First-principles data

Formula & Space group & Case & experiment & Functional & Volume per atom [Å³ per atom] \\
\hline
TaNbN$_2$ (tantalum niobium nitride) & Pm & under uniaxial strain of +2% in the [100] direction & - & DFT-r2SCAN & 11.6 \\
MnSe (manganese(II) selenide) & R$\bar{3}$m & - & MnSe (P63mc): volume = 24.70 Å³/atom (diffraction) & DFT-r2SCAN & 19.9 \\
AuSbSSe & Amm2 & under 2 GPa pressure & - & DFT-PBE & 21.9 \\
NaCl-type lithium hydride & - & - & volume = 8.16 Å³/atom (diffraction) & DFT-PBE & 8.1 \\